First-principles data

tetragonal B$_{4}$P$_{2}$BiSb (P-4m2, No. 115) was studied in r2SCAN, where its volume equals 15 Å^3/atom.
Within SCAN+rVV10, Be3HgTe4 (P-43m) is found to have a calculated smallest valence-to-conduction band gap at the same k-point of 1.052 eV.
tetragonal PtTeO$_{4}$ (I-4, No. 82) was studied in PET-MAD-S 1.6 (machine-learned potential), where its bulk elastic modulus equals 34 GPa.
hexagonal NaBrF$_{2}$ (P6$_{3}$/mmc, No. 194) was studied in PBE0-1/3+SOC, where its volume equals 18 Å^3/atom.
trigonal Al$_{2}$Ga$_{2}$N$_{3}$P (P3m1, No. 156) was studied in PET-OMat-S (machine-learned potential), where its heat of formation equals -0.7 eV/atom.
In2PSb (R3m) (on the lattice of In2AsSb) was studied in PBEsol (remark: without LO-TO splitting), where its highest phonon wavenumber at q = 0 (without LO–TO splitting) equals 288 cm-1.
rhombohedral Zn$_{3}$CdTe$_{4}$ (R3m, No. 160) (+4.5% strain along [11-20], no Poisson relaxation) was studied in r2SCAN, where its calculated smallest valence-to-conduction band gap at the same k-point equals 1.181 eV.
Within PET-OMat-S (machine-learned potential), ScHfGa6 (P4/mmm) is found to have a lowest zone-center optical phonon frequency (negative if imaginary) of 75.69 cm-1.
Within r2SCAN, trigonal Sn$_{4}$Ge$_{7}$Si (P3m1, No. 156) is found to have a lowest zone-center optical phonon frequency (negative if imaginary) of 29.52 cm-1.
Within r2SCAN, tetragonal GaAlRu$_{2}$ (P4/mmm, No. 123) is found to have a density of 9.277 g/cc, a ⟨d$_{NN}$⟩ of 2.590 angstrom, an average distance from Al to its 8 nearest neighbors of 2.590 angstrom and an average distance from Ga to its 8 nearest neighbors of 2.590 angstrom.
Ag3SO4F (P-43m) (-3% uniaxial strain along [110]) was studied in r2SCAN, where its elastic strain energy equals 0.960 meV per atom and its σ (uniaxial, tension positive) equals -0.772 GPa.
Ta2VSiC4 (P3m1) was studied in MACE-MPA-0 (machine-learned potential), where its volume equals 13 Å^3/atom.
Within PBEsol, hexagonal Ru$_{2}$Ge (P-62m, No. 189) is found to have an electronic density of states near the Fermi level (within about 0.2 eV) of 0.885 states/eV per atom, a VRH shear modulus G of 85.81 GPa, a VRH-averaged elastic modulus E of 230.9 GPa, an elastic constant C$_{11}$ of 354.6 GPa, an elastic constant C$_{12}$ of 242.5 GPa and an elastic constant C$_{13}$ of 173.5 GPa.
Within LDA, trigonal SiP (P-3m1, No. 164) is found to have a calculated energy band gap of 0.4 eV. When SiP (Cmc21) is measured, the band gap is 1.71 eV.
Within PBEsol, rhombohedral MgSrSe$_{2}$ (R-3m, No. 166) is found to have a volume of 25 Å^3/atom.
cubic Ir$_{3}$RuSr$_{8}$ (Pm-3m, No. 221) (+2% uniaxial strain parallel to [111]) was studied in rVV10, where its volume equals 32 Å^3/atom.